Simulation summary

AlGa$_{2}$BN$_{4}$ in Cm (under 5 GPa pressure) was studied in PET-OMAD-S (machine-learned potential), where its V/N equals 9.5 Å3/atom.
Within PBEsol, FeCoPdNi in Pmmm (biaxial ε$_{∥}$ = +3%, (100) plane) is found to have a longest center-to-vertex distance in the Ni coordination polyhedron of 2.648 Å and a perpendicular strain ε$_{⊥}$ along the (100) normal of -3.771 %.
Within LDA, HfSi$_{2}$O$_{6}$ in C222 (under +1.8% shear between [100] and [010]) is found to have a mean nearest-neighbour distance of 1.647 Å, a minimum distance from Hf to its nearest neighbors of 1.914 Å and a longest center-to-vertex distance in the Hf coordination polyhedron of 1.920 Å.
Within r²SCAN, MnCo3Ni in R3m (at 6 GPa) is found to have a magnetization M of 1.72 Bohr magnetons per atom.
cubic zirconia (under 6 GPa pressure) was studied in PBE, where its orientationally averaged effective hole mass (harmonic average) equals 0.706 m_0.
A sheet of TiZrSe4 was studied in MACE-MPA-0 (machine-learned potential), where its E$_{f}$ equals -1.21 eV/atom.
Within SCAN, CuGaPCl in I2$_{1}$2$_{1}$2$_{1}$ (biaxial ε$_{∥}$ = +1%, (100) plane) is found to have a computed VBM–CBM gap of 0.93 eV.
alpha-titanium was studied in PBEsol, where its V/N equals 16.7 Å3/atom. Experiment gives it a volume of 17.64 Å³/atom (diffraction).